optB88-vdW predicts that a (0001) slab of Fe<sub>2</sub>Co<sub>3</sub> (thickness ≈ 8 Å, indexed as {111} in the underlying cubic cell, Mn substituted for the outermost Co) has a net magnetization of 2.5 μB per atom.
PBEsol+SOC gives L10 FeNi a net magnetization of 1.6 μB per atom. In the lab, Fe0.5Ni0.5 (alloy, Fm-3m) shows a saturation moment per atom of 1.65 μB (magnetisation).
LDA gives cubic TiVCrMn(110) (space group F-43m, #216) (film 6.2 angstroms in thickness) (remark: doubtful) a net magnetization of 0.3 μB per atom.
HSE06 predicts that tetragonal Rh<sub>5</sub>NiAl<sub>4</sub>(110) (space group P4/mmm, #123) (film 8.4 angstroms in thickness) has a net magnetization of 0.2 μB per atom.
HSE06 gives rhombohedral NiPbF<sub>6</sub> (space group R-3, #148) a net magnetization of 0.2 μB per atom.
PBEsol predicts that monoclinic EuGa(001) (space group C2/m, #12) (film 10.5 angstroms in thickness) has a net magnetization of 3.5 μB per atom.
PBEsol predicts that hexagonal MgNi<sub>3</sub> (space group P6<sub>3</sub>/mmc, #194) has a net magnetization of 0.3 μB per atom.
HSE06 predicts that orthorhombic Fe<sub>5</sub>Co<sub>6</sub>Si(001) (space group Immm, #71) (film 11.8 angstroms in thickness) has a net magnetization of 2.2 μB per atom.
PBEsol+SOC predicts that trigonal Np<sub>2</sub>TaRh<sub>9</sub> (space group P-3m1, #164) has a net magnetization of 0.2 μB per atom.
BEEF-vdW gives tetragonal Fr<sub>2</sub>MoOCl<sub>5</sub>(100) (space group I4mm, #107) (film 10.9 angstroms in thickness) a net magnetization of 0.1 μB per atom.
optPBE-vdW predicts that monoclinic NdY<sub>3</sub>S<sub>6</sub>(001) (space group P2<sub>1</sub>/m, #11) (film 10.6 angstroms in thickness) has a net magnetization of 0.3 μB per atom.
PBEsol+SOC gives tetragonal Co<sub>2</sub>PtSi<sub>2</sub>(100) (space group P4/mbm, #127) (film 9.9 angstroms in thickness) a net magnetization of 0.1 μB per atom.
LDA predicts that trigonal Zn<sub>3</sub>RuOs<sub>2</sub>F<sub>18</sub> (space group P3, #143) has a net magnetization of 0.2 μB per atom.
PBEsol gives scheelite-type UGeO<sub>4</sub>(001) (film 5.5 angstroms in thickness) a net magnetization of 0.3 μB per atom.
r2SCAN+SOC gives Fe8N (space group I4/mmm) a net magnetization of 2.3 μB per atom. As measured, it has a saturation moment per atom of 2.7 μB (apparent average per Fe atom).
WC predicts that CsMnBr3 (space group P63/mmc) (remark: not the ground state) has a net magnetization of 1.0 μB per atom.
N12 gives orthorhombic CrCo<sub>2</sub>Ge (space group Cmmm, #65) a net magnetization of 1.0 μB per atom.
optPBE-vdW gives tetragonal MoFe<sub>4</sub> (space group I4/m, #87) a net magnetization of 1.7 μB per atom.
BLYP gives tetragonal Ti<sub>5</sub>Mn<sub>4</sub>Co (space group P4/mmm, #123) a net magnetization of 0.2 μB per atom.
LDA (VWN) gives cubic MgTb(110) (space group Pm-3m, #221) (film 8.0 angstroms in thickness) a net magnetization of 3.1 μB per atom.
r²SCAN gives tetragonal MnGaGe(100) (space group I4/mmm, #139) (film 7.8 angstroms in thickness) a net magnetization of 1.2 μB per atom.
r²SCAN predicts that hexagonal UHg<sub>2</sub>(11-20) (space group P6/mmm, #191) (film 5.1 angstroms in thickness) has a net magnetization of 1.2 μB per atom.
HSE06 predicts that YFe2BSi (space group I4mm) has a net magnetization of 1.1 μB per atom.
HSE06 gives MnSnSe4 (space group P2/m) a net magnetization of 0.5 μB per atom.
r²SCAN gives a (110) slab of GdCu (approximately 12 Å thick, with Mg on the outermost Cu sites) a net magnetization of 3.8 μB per atom.
r²SCAN predicts that monoclinic Mn<sub>2</sub>Fe<sub>3</sub>Pd(010) (space group C2/m, #12) (film 7.0 angstroms in thickness) has a net magnetization of 2.7 μB per atom.
LDA gives a (110) film of Cs2LiFeCl6 (about 14 Å thick, with Br for the outermost Cl) a net magnetization of 0.5 μB per atom.
PBEsol predicts that the (10-11) surface of Ir3Co2 (space group R-3m) (4.6 Å film) has a net magnetization of 0.8 μB per atom.
HSE12s gives trigonal Fe<sub>5</sub>Co(11-20) (space group P-3m1, #164) (film 7.9 angstroms in thickness) a net magnetization of 2.8 μB per atom.
r²SCAN predicts that CoNi4 (space group I4/m) has a net magnetization of 1.0 μB per atom.
HSE06 predicts that Ni5Ge (space group Cmme) has a net magnetization of 0.5 μB per atom.
rev-vdW-DF2 gives monoclinic chromium thiophosphate (space group C2/m, #12) a net magnetization of 0.5 μB per atom.